{"compound": "zinc blende GaN(110) slab", "space_group": "F-43m", "system": "8.0 Å film", "method": "r2SCAN meta-GGA", "ionization potential [eV]": 5.9, "experiment": "GaN (P63mc): ionisation energy = 7.5 eV (p-type; sum of electron affinity and band gap)"}
{"compound": "zinc blende GaP(110) slab", "space_group": "F-43m", "system": "9.6 Å film", "method": "HSE06 hybrid DFT", "ionization potential [eV]": 5.8, "experiment": "ionisation energy = 6.01 eV ((110) face)"}
{"compound": "SnSb₂Te₄", "space_group": "R-3m", "system": "2D form, 2 layers", "method": "HSE06 hybrid DFT", "ionization potential [eV]": 4.8}
{"compound": "ScGaN2", "space_group": "P3m1", "system": "(11-20) surface, 5.0 Å film", "method": "DFT (PBEsol)", "ionization potential [eV]": 4.5}